{"compound": "Sr₂HfRuO₆", "space_group": "No. 87", "method": "DFT-r2SCAN", "unit cell dimension a [Å]": 5.643, "cell parameter along the c axis [Å]": 8.078, "theoretical density [g/cm3]": 7.111, "mean nearest-neighbour (NN) spacing [Å]": 2.124}
{"compound": "TiMoGe₂Si₂", "space_group": "No. 5", "system": "(100)-plane biaxial strain: +1.2%", "method": "PET-OMat-S (machine-learned potential)", "atomic volume [Å³ per atom]": 15.0}
{"compound": "Si4C3Ge", "space_group": "Cm", "system": "-4.5% uniaxial strain along [100]", "method": "DFT-PBEsol", "atomic volume [Å³ per atom]": 12.3}
{"compound": "PbAl₂TiO₆", "space_group": "No. 123", "system": "under 5 GPa pressure", "method": "DFT-PBE", "volume change [%]": -2.545}
{"compound": "MgGeO₂", "space_group": "No. 38", "system": "under 5 GPa pressure", "method": "DFT (LDA)", "atomic volume [Å³ per atom]": 10.8}
{"compound": "HfTi2VO8", "space_group": "Pm", "system": "+2.4% uniaxial strain along [100]", "method": "DFT-r2SCAN", "remark": "doubtful", "calculated bandgap [eV]": 0.79}
{"compound": "hcp Ru", "system": "(0001)-plane biaxial strain: -1%", "method": "optB88-vdW", "softest optical mode frequency at q = 0 (negative if unstable) [cm⁻¹]": 186.7}
{"compound": "MgCd₃S₄", "space_group": "No. 160", "system": "under uniaxial strain of +2.4% in the [0001] direction", "method": "MACE-MPA-0 (machine-learned potential)", "atomic volume [Å³ per atom]": 25.8}
{"compound": "BaCr₂Bi₂O", "space_group": "No. 123", "method": "LAK", "density of states N(E) averaged over approximately EF ± 0.2 eV [states/eV per atom]": 0.247, "DOS spin polarization near EF [%]": 89.72, "maximum atom-resolved spin moment [μB]": 3.385}
{"compound": "Li₂NbBiO₆", "space_group": "No. 146", "system": "ordering with R3 symmetry, 23% of pairs unlike", "method": "MACE-MPA-0+D3(BJ) (machine-learned potential)", "E_rel (reference: R3 ordering, 46% unlike pairs) [meV per atom]": 70.43}
{"compound": "Hf2GeSiO8", "space_group": "Cmm2", "method": "MACE-MPA-0 (machine-learned potential)", "atomic volume [Å³ per atom]": 10.6}
{"compound": "hcp La", "space_group": "No. 194", "method": "DFT-PBE", "atomic volume [Å³ per atom]": 37.7, "measured": "La (Fm-3m): volume 37.03 Å³/atom (diffraction)"}
{"compound": "YScTa2O8", "space_group": "P2", "method": "SevenNet-l3i5 (machine-learned potential)", "remark": "without LO-TO splitting", "top zone-centre optical mode [cm⁻¹]": 792}
{"compound": "AgAuF₄", "space_group": "No. 140", "method": "DFT-PBE", "ΔEf [eV/atom]": -1.11}
{"compound": "GeSb₂Te₄", "system": "two-dimensional structure", "method": "DFT-r2SCAN", "unit cell dimension a [Å]": 4.243, "mean nearest-neighbour (NN) spacing [Å]": 2.970, "thickness d from the bottommost to the topmost atom [Å]": 11.12, "minimum first-shell distance around Te [Å]": 2.817, "longest Te–neighbour distance in the first coordination sphere [Å]": 3.324}
{"compound": "Al₄PSbAs₂", "space_group": "No. 82", "method": "DFT-r2SCAN", "calculated Eg^dir [eV]": 1.453}